Computed values

Ni$_3$PtSi$_4$ (Pm, No. 6); GFN1-xTB (tight binding) (remark: doubtful: it relaxed to a cell whose proportions differ from the given one's by over 8%); volume 15 Å³/atom
Ga3NO3 (P63/m), -0.5% biaxial strain in the (0001) plane; HSE06@PBE; calculated smallest direct gap 1.502 eV
Ta$_2$Hf$_3$Se$_8$Te$_2$ (P3m1, No. 156), at 1 GPa; PBE+D3(BJ); density of states within about 0.4 eV of the Fermi level 0.385 states/eV per atom
Fe$_2$Ba$_2$OS$_2$F$_2$ (I4/mmm, No. 139), -1.2% uniaxial strain along [001]; DFT (PBEsol); volume 17 Å³/atom; vs experimental value: unstrained Fe2Ba2OS2F2 (I4/mmm): volume 18.03 Å³/atom (diffraction)
Zn$_2$GeSe$_3$ (P3m1, No. 156); rSCAN (remark: doubtful: it includes the strain energy of another functional's geometry); energy of formation -0.5 eV/atom
TiHfLaNaO$_6$ (F$\bar{4}$3m, No. 216); DFT (PBE); energy of formation -3.1 eV/atom
LiHgSi12 (P6/mmm); DFT (PBEsol) (remark: doubtful: it relaxed to a cell whose proportions differ from the given one's by over 8%); volume 25 Å³/atom
ordered PbHf$_{0.5}$Ti$_{0.5}$O$_3$ (P4mm, No. 99), -1.5% biaxial strain in the (100) plane; DFT (r2SCAN); calculated smallest direct gap 3.158 eV
Cd$_6$S$_5$Se (P$\bar{4}$m2, No. 115); PET-OMAD-S+D3(BJ) (machine-learned potential); energy of formation -0.6 eV/atom
Ge3Si3N8 (Imm2), +2.25% biaxial strain in the (100) plane; HSE06@PBE; calculated band gap 3.3 eV
rock-salt indium monoselenide; DFT (r2SCAN) (remark: doubtful: it includes the strain energy of another functional's geometry); energy relative to the R3m structure 126.7 meV/atom
gold (Au) (Im$\bar{3}$m, No. 229); DFT (LDA); mean Fermi velocity 14.21 10⁵ m/s; elastic constant C11 183.2 GPa; elastic constant C12 193.9 GPa; elastic constant C44 76.17 GPa
Co$_6$HfGe$_4$Si$_2$ (P$\bar{6}$m2, No. 187); MACE-MPA-0 (machine-learned potential); lowest optical phonon at the zone centre (negative if imaginary) -45.63 cm⁻¹
InYPb$_2$Se$_5$ (Cmc2$_1$, No. 36); DFT (PBEsol); density 6.987 g/cm³; mean distance to the nearest neighbour 2.744 Å; lattice constant a 4.102 Å; lattice constant b 18.08 Å; lattice constant c 12.98 Å; mean distance from the Pb site to its 8 nearest neighbours 3.249 Å
NbSi$_4$C$_5$ (P3m1, No. 156); DFT (PBEsol); density of states within about 0.2 eV of the Fermi level 0.322 states/eV per atom
ordered Zn$_{0.5}$Cd$_{0.5}$Ni$_2$O$_4$ (F$\bar{4}$3m, No. 216), spins ferromagnetic; PW91+U; net moment 0.3 μB/atom
geikielite (MgTiO3) (R-3), at 2.5 GPa; DFT (r2SCAN) (remark: doubtful); mean electron mass 3.76 m_e
Bi$_2$Se$_3$O$_{10}$ (C2/c, No. 15), -1.2% biaxial strain in the (001) plane; PET-MAD-S 1.6 (machine-learned potential); volume 15 Å³/atom; vs experimental value: unstrained Bi2Se3O10 (C2/c): volume 14.59 Å³/atom (173 K, diffraction)
GaAl2N3 (Immm), -0.8% uniaxial strain along [100]; DFT (PBEsol); lowest optical phonon at the zone centre (negative if imaginary) 198.1 cm⁻¹; mean electronic relative permittivity 5.908; long-wavelength refractive index (mean over directions) 2.430; vs experimental value: GaAl2N3 (alloy, P63mc): refractive index 2.176 (film, in the basal plane, prism coupling at 632.8 nm)
ordered W$_{0.5}$Mo$_{0.5}$N (C2/c, No. 15); DFT (PBEsol) (remark: doubtful: the cells may differ in a second way, such as a distortion that only some of them made, so their differences needn't come from the stated change); density of states within about 0.4 eV of the Fermi level 0.452 states/eV per atom
Ni$_3$Co$_4$TaSi$_4$ (Pm, No. 6); DFT (PBEsol); mean distance from the Ta site to its 13 nearest neighbours 2.615 Å
CsGeClI$_2$ (P4/mmm, No. 123); DFT (r2SCAN); calculated band gap 0.6 eV
wurtzite zinc(II) sulfide; mBJ; calculated band gap 3.8 eV; vs experimental value: band gap 3.87 eV
Sc2CdS4 (Fd-3m), on the lattice of Lu2CdS4; DFT (PBE); calculated band gap 0.9 eV; vs experimental value: unstrained Sc2CdS4 (spinel, Fd-3m): band gap 2.3 eV